First-principles data

| compound | space group | system | theory | remark | result | experiment |
|---|---|---|---|---|---|---|
| trigonal BaAg2S2 | P-3m1 | (11-20) facet, 8.6 Å slab | DFT (PBE) | - | ionization potential 4.05 eV | - |
| monoclinic YSc2AlN4 | Cm | (010) facet, 6.3 Å slab | revPBE | - | electron affinity 1.57 eV | - |
| Cd6Te5Se | P31m | (10-10) surface, 20.8 Å film | DFT (PBEsol) | - | ionization potential 5.29 eV | - |
| cubic Hf3N4 (hafnium(IV) nitride) | I-43d | neutral Cu interstitial defect, 28-site supercell | DFT (r2SCAN) | - | largest shift of a host atom 0.310 Å | - |
| orthorhombic YAl2N3 | Cmc2_1 | - | DFT (PBEsol) | - | lattice constant a 10.12 Å; lattice constant b 5.745 Å; lattice constant c 5.104 Å; density 4.139 g/cm³; mean distance to the nearest neighbour 1.947 Å; shortest distance between two atoms 1.875 Å | - |
| tetragonal CaNi2As2 | I4/mmm | (100) facet, 6.2 Å slab | MACE-MPA-0 (machine-learned potential) | - | surface energy 0.93 J/m2 | - |
| rhombohedral Li2TaNbO6 | R3 | - | MACE-MPA-0+D3(BJ) (machine-learned potential) | - | volume 10.7 Å³/atom | - |
| orthorhombic TiNb2MoSi8 | C222 | neutral Si-site vacancy (next to 1 Mo, 3 Nb, 9 Si and 1 Ti), relative to the pure elements, supercell of 24 atoms | DFT (r2SCAN) | - | formation energy 1.71 eV | - |
| Ti3Ta2NbC6 | C2/m | (100) surface, 14.0 Å film | DFT (PBE) | - | surface energy 3.50 J/m2 | - |
| rhombohedral ordered Sn0.25Ge0.75 | R3m | (11-20) facet, H-terminated 6.4 Å slab | DFT (r2SCAN) | - | electron affinity 3.64 eV | - |
| cubic PbSiO3 (lead metasilicate) | Pm-3m | F dopant on an O site, 1-in-24 replacement | optB88-vdW | doubtful | net spin moment of the cell 0.402 μB; largest spin moment on one atom 0.029 μB | - |
| Al2AsSb | P-4m2 | (100) surface, 19.1 Å film | DFT (PBE) | - | surface energy 0.59 J/m2 | - |
| diaspore (HAlO2) | - | (010) facet, 7.1 Å slab | PBE+D3 | - | ionization potential 6.50 eV | - |
| cubic ordered Cs0.75Rb0.25H | Pm-3m | - | PBE+D3 | - | mean electronic relative permittivity 3.022 | - |
| Pt2Mo-type VNi2 | - | (100) facet, 5.1 Å slab | DFT (LDA) | - | work function 4.60 eV | - |
| monoclinic ZrCl4 (zirconium(IV) chloride) | P2/c | neutral Cl-site vacancy (2-fold site), 30-atom supercell, Zr-rich conditions | SCAN | doubtful: it includes the strain energy of another functional's geometry | formation energy 1.37 eV | - |
| tetragonal MnCoCuAl | P4mm | - | DFT (PBE) | not the ground state | lattice constant a 2.952 Å; lattice constant c 5.753 Å; density 6.772 g/cm³; mean distance to the nearest neighbour 2.513 Å; shortest distance between two atoms 2.491 Å | - |
| Hg5Se4Te | I-4m2 | - | DFT (PBEsol) | - | formation energy -0.18 eV/atom | - |
| monoclinic InAl2PAs2 | Cm | neutral Al-on-In antisite, 30-site supercell | PBE+D3(BJ) | - | calculated widest gap near the Fermi level 1.355 eV; calculated gap between filled and empty levels 1.355 eV | - |
| trigonal SrMg2FeH8 | P-3m1 | (10-10) facet, 11.7 Å slab | hybrid DFT (HSE06) | doubtful | electron affinity 1.67 eV | - |
| C54 TiSi2 | Fddd | under +2.4% of biaxial strain in the (001) plane | DFT (PBE) | - | density of states within about 0.4 eV of the Fermi level 0.370 states/eV per atom | - |
| hcp Pb | P63/mmc | - | MACE-MPA-0 (machine-learned potential) | - | volume 31.5 Å³/atom | volume 29.31 Å³/atom (diffraction) |
| orthorhombic CuTiGe | Cmcm | (100) facet, 5.6 Å slab | DFT (PBEsol) | doubtful: it includes the strain energy of another functional's geometry | surface energy 2.04 J/m2 | - |
| AgP2 | P21/c | (001) surface, 18.1 Å film | PBE+D3 | doubtful: it includes the strain energy of another functional's geometry | surface energy 1.22 J/m2 | - |
| rhombohedral In4Ga4As4Bi3Sb | R3m | - | DFT (PBEsol) | - | volume 29.5 Å³/atom | - |
| GeSi2N4 | Pm | S substituting for N (site 5 of 8), 1 in 16 | DFT (LDA) | doubtful: it includes the strain energy of another functional's geometry | substitution energy 4.10 eV | - |
| tetragonal MnFePtNi5 | P4/mmm | - | DFT (PBEsol) | - | formation energy -0.12 eV/atom | - |
| V2CB | - | slab cut parallel to the (110) plane, ~8 Å thick ({100} of the parent cubic lattice), outermost V replaced by Cr | DFT (LDA) | - | calculated band gap 0.00 eV | - |
| thortveitite (Sc2Si2O7) | C2/m | (110) surface, 15.2 Å film | DFT (r2SCAN) | doubtful: it includes the strain energy of another functional's geometry | surface energy 1.04 J/m2 | - |
| PtAu | R-3m | (10-10) surface, 4.1 Å film | DFT (r2SCAN) | - | density of states within about 0.2 eV of the Fermi level 0.926 states/eV per atom | - |
| MgZnTe2 | P-4m2 | Ag substituting for Zn, 1 in 8 | DFT (PBEsol) | - | lattice constant a 4.414 Å; lattice constant c 6.313 Å; mean distance from the doped site to its 4 nearest neighbours 2.739 Å; change in volume per atom 0.474 % | - |
| Si3As3N | P63/m | (0001) surface, 7.7 Å film | DFT (r2SCAN) | - | surface energy 0.47 J/m2 | - |